Calculated properties

HSE06 predicts that Na2RuTaO6 (P21/c, #14) has a cell volume per atom of 11.2 Å³ per atom. r2SCAN gives Ba4Al5 (P63/mmc, #194) a cell volume per atom of 32.2 Å³ per atom. r2SCAN predicts that Fe2CoNi (Fm-3m, #225) has a cell volume per atom of 11.5 Å³ per atom. r²SCAN+rVV10 gives VOF2 (vanadyl difluoride) (P4/nmm, #129) a cell volume per atom of 13.7 Å³ per atom. Experimentally, CdO (Fm-3m) has a volume of 12.95 Å³/atom (diffraction). HSE06+D3 predicts that rock-salt cadmium(II) oxide has a cell volume per atom of 12.7 Å³ per atom. r2SCAN gives Li3Ta4S8 (P-3m1, #164) a cell volume per atom of 16.6 Å³ per atom. PBE predicts that CsTiCl3 (P-6m2) has a cell volume per atom of 28.9 Å³ per atom. As measured, KBiO2 (C2/c) has a volume of 18.92 Å³/atom (diffraction). r2SCAN gives KBiO2 (C2/c, #15) a cell volume per atom of 19.1 Å³ per atom. HSE06 gives Mg4TiSi3O12 (P1, #1) a cell volume per atom of 10.9 Å³ per atom. r2SCAN predicts that Li4Ca2O(BO3)2 (C2/m, #12) has a cell volume per atom of 10.7 Å³ per atom. r2SCAN gives CsMoSe2 (Immm, #71) a cell volume per atom of 33.9 Å³ per atom. Experiment gives PdHg (P4/mmm) a volume of 16.95 Å³/atom (diffraction). r2SCAN predicts that PdHg (P63/mmc, #194) has a cell volume per atom of 20.6 Å³ per atom. r²SCAN+rVV10 predicts that IrTeI (C2/m) has a cell volume per atom of 28.0 Å³ per atom. r²SCAN+D4 gives (C4H8S2)(Br2) (P-1, #2) a cell volume per atom of 13.2 Å³ per atom. HSEsol gives Sr2ZnO2Br2 (P-3m1) a cell volume per atom of 26.0 Å³ per atom. Experiment gives CsCl (Pm-3m) a volume of 34.84 Å³/atom (diffraction). PBE gives α-CsCl (Pm-3m) a cell volume per atom of 37.2 Å³ per atom. r2SCAN predicts that SrCaHf2O6 (Pmn21) has a cell volume per atom of 13.2 Å³ per atom. r²SCAN+rVV10 gives FeH(OH)F2·H2O (C2/m, #12) a cell volume per atom of 8.7 Å³ per atom. r²SCAN+rVV10 gives Gd3N2Br3 (P21/m, #11) a cell volume per atom of 23.7 Å³ per atom. As measured, Rb2KFeF6 (Fm-3m) has a volume of 17.44 Å³/atom (293 K, diffraction). PBEsol gives Rb2KFeF6 (P21/c) a cell volume per atom of 17.3 Å³ per atom. r2SCAN gives Gd4In2O9 (C2/m, #12) a cell volume per atom of 13.8 Å³ per atom. PBE gives Zr6NiSb2 (P-62m, #189) a cell volume per atom of 21.4 Å³ per atom. r²SCAN+U predicts that CrOF (Pmn21, #31) has a cell volume per atom of 10.5 Å³ per atom. r2SCAN predicts that KAuTl2 (P63/mmc, #194) has a cell volume per atom of 30.1 Å³ per atom. Experimentally, BeSiN2 (Pna21) has a volume of 8.36 Å³/atom (diffraction). r2SCAN predicts that BeSiN2 (beryllium silicon nitride) (P3m1, #156) has a cell volume per atom of 8.4 Å³ per atom. r²SCAN+rVV10 predicts that Cs3FeSe3 (P-1) has a cell volume per atom of 37.0 Å³ per atom. HSEsol gives BiCuTeBr2 (R3m, #160) a cell volume per atom of 30.1 Å³ per atom. r2SCAN gives Li4MnH6 (Im-3m, #229) a cell volume per atom of 9.1 Å³ per atom. r2SCAN predicts that CrP2 (chromium diphosphide) (C2/m, #12) has a cell volume per atom of 12.5 Å³ per atom. Measurements on CaAuIn (Pnma) find a volume of 23.72 Å³/atom (diffraction). PBE predicts that CaAuIn (Pnma) has a cell volume per atom of 24.6 Å³ per atom. r2SCAN gives TiVSn (P-3m1, #164) (spin-restricted) a cell volume per atom of 16.9 Å³ per atom. r2SCAN gives Sr2CrRuO6 (C2/m, #12) a cell volume per atom of 11.7 Å³ per atom.